{"compound": "Ba2ScRuO6", "space_group": "Fm-3m", "method": "GGA-PBEsol", "remark": "not the ground state; without LO-TO splitting", "top zone-centre optical mode [cm^-1]": 754}
{"compound": "intermetallic BeOsPb", "space_group": "I4mm", "method": "N12", "G_VRH [GPa]": 87.11, "Young's modulus E in the Hill approximation [GPa]": 216.7, "elastic stiffness c11 [GPa]": 300.7, "elastic stiffness c12 [GPa]": 105.2, "elastic stiffness c13 [GPa]": 57.41, "elastic stiffness c33 [GPa]": 242.9}
{"compound": "VP2", "space_group": "C2/m", "system": "+0.8% uniaxial strain along [001]", "method": "PET-MAD-S 1.6 (machine-learned potential)", "E(ε) − E(0) [meV atom⁻¹]": 0.813, "uniaxial stress (+ tensile, − compressive) [GPa]": 2.380}
{"compound": "In3AlPN3", "space_group": "P3m1", "method": "revTPSS", "calculated band gap [eV]": 0.00}
{"compound": "PbGe8Si3", "space_group": "P3m1", "system": "at 4 gigapascals", "method": "PET-OMAD-S (machine-learned potential)", "volume per atom [Å³/atom]": 22.0}
{"compound": "InAlPAs", "space_group": "Pmm2", "method": "r²SCAN", "volume per atom [Å³/atom]": 24.1}
{"compound": "bct Si", "space_group": "I4/mmm", "system": "+0.75% uniaxial strain along [001]", "method": "SCC-DFTB (tight binding)", "E(ε) − E(0) [meV atom⁻¹]": 0.576, "uniaxial stress (+ tensile, − compressive) [GPa]": 1.134}
{"compound": "cubic lanthanum dihydride", "method": "r²SCAN", "volume per atom [Å³/atom]": 15.2, "measured": "volume 15.00 Å³/atom (diffraction)"}